With r2SCAN, we obtain for Hf2CrN (space group P63/mmc) (remark: not the ground state) a heat of formation of -0.77 eV per atom.
Experiment gives unstrained La2O3 (Ia-3) a volume of 18.62 Å³/atom (diffraction). Calculations on A-type lanthanum oxide (uniaxially strained by +1.5% along [11-20]) with PET-OMAD-S (machine-learned potential) (remark: doubtful: it relaxed to a cell whose proportions differ from the given one's by over 8%) yield a volume per atom of 15.9 Å³ per atom.
Calculations on Cd3BeSeTe3 (space group Pmm2) with HSE06 yield a crystallographic density D_x of 5.568 g/cm3, a nearest-neighbor distance averaged over all atoms of 2.563 angstrom, an a-axis lattice constant of 4.363 angstrom, a b of 8.768 angstrom, a lattice parameter c of 6.300 angstrom and a mean Cd-site bond distance (CN = 4) of 2.770 angstrom.
With PBEsol, we obtain for Cd3ZnS3Te (space group Pm) a hole conductivity effective mass (directional harmonic mean) of 0.258 m_e, a G_VRH of 18.58 GPa, a VRH Young's modulus of 50.37 GPa, a Voigt-Reuss-Hill Poisson ratio ν_VRH of 0.356 and a polycrystalline longitudinal sound velocity of 4.024 km/s.
Calculations on Br4I2InMgTl (space group C2, no. 5) with HSE06 yield a calculated smallest direct gap of 3.076 eV.
Calculations on LiC2N2Br (space group C2/m) with M08-HX yield a calculated smallest direct gap of 8.529 eV.
Calculations on GaMn2W (space group Fm-3m, no. 225) with HSE12 yield a N(E) within ~0.2 eV of E_F of 0.364 states/eV per atom, a spin polarization near the Fermi level of -41.19 % and a max. atomic spin moment m_s of 3.975 μ_B.
Calculations on AgCdO3SV (space group P1, no. 1) with LDA (remark: doubtful: it includes the strain energy of another functional's geometry) yield a heat of formation of -1.45 eV per atom.
Calculations on nickel monoboride (space group P63/mmc, no. 194) with LDA (remark: without LO-TO splitting) yield a highest-frequency Γ mode without LO–TO splitting of 1016 cm-1.
With r2SCAN, we obtain for HfInNY2 (space group P4/mmm, no. 123) an a-axis lattice constant of 4.845 angstrom, a lattice parameter c of 4.409 angstrom, a crystallographic density D_x of 7.784 g/cm3 and a nearest-neighbor distance averaged over all atoms of 2.506 angstrom.
With LDA, we obtain for CrTa (space group Pm-3m, no. 221) (remark: without LO-TO splitting) a highest-frequency Γ mode without LO–TO splitting of 265 cm-1.
Calculations on Ca2GeO6Si (space group Fm-3m, no. 225) with r2SCAN yield a mean high-frequency relative permittivity of 3.709, a polarization-averaged long-wavelength refractive index of 1.926 and a birefringence Δn (n_e − n_o) of 0.000.